* CaCu5-type LaCo5, uniaxial [1-100] strain of +0.5%: MACE-MPA-0 (machine-learned potential) total energy per atom referenced to zero strain 0.030 meV per atom, uniaxial tensile stress (negative in compression) 0.132 GPa
* AgNO3 (R-3c): DFT (LDA) stiffness matrix element C33 55.32 GPa, stiffness matrix element C44 15.19 GPa
* ordered In0.5Ga0.5N (P3m1), -2.4% isotropic strain within the (0001) plane: MACE-MPA-0 (machine-learned potential) total energy per atom referenced to zero strain 12.57 meV per atom, average of the two in-plane principal stresses (tension taken as positive) -6.335 GPa
* K3VF8 (Cmcm): PBE+U magnetization M 0.0 μ_B/atom
* HgAlInS2Se2 (C2): DFT-PBE formation energy from the elements -0.6 eV per atom
* Li2O (Fm-3m), +3.6% biaxial strain in the (110) plane: PBE+D3 (remark: without LO-TO splitting) highest phonon wavenumber at q = 0 (without LO–TO splitting) 546 1/cm; vs experimental value: unstrained Li2O (antifluorite, Fm-3m): highest zone-centre phonon 520 cm⁻¹ (powder, Raman spectroscopy)
* WS2, 2D sheet, in-plane uniaxial ε = +1%, ⊥ shortest lattice translation: DFT (r2SCAN) IP 5.9 eV
* ordered Zr0.5Hf0.5O2 (P-3m1), constrained to the ZrTiO4 lattice: PBE+D3(BJ) computed minimum direct band gap 4.470 eV